Benchmark for SrSbF5 (Pbcm)

### Volume
| source | value | notes |
|---|---|---|
| r2SCAN meta-GGA | 15.47 Å³/atom | calculated |
| the RPA on the volume (on r2SCAN's orbitals) | 15.3 Å³/atom | calculated |
| r2SCAN+rVV10 | 15.09 Å³/atom | calculated |
| lab | 15.55 Å³/atom | diffraction |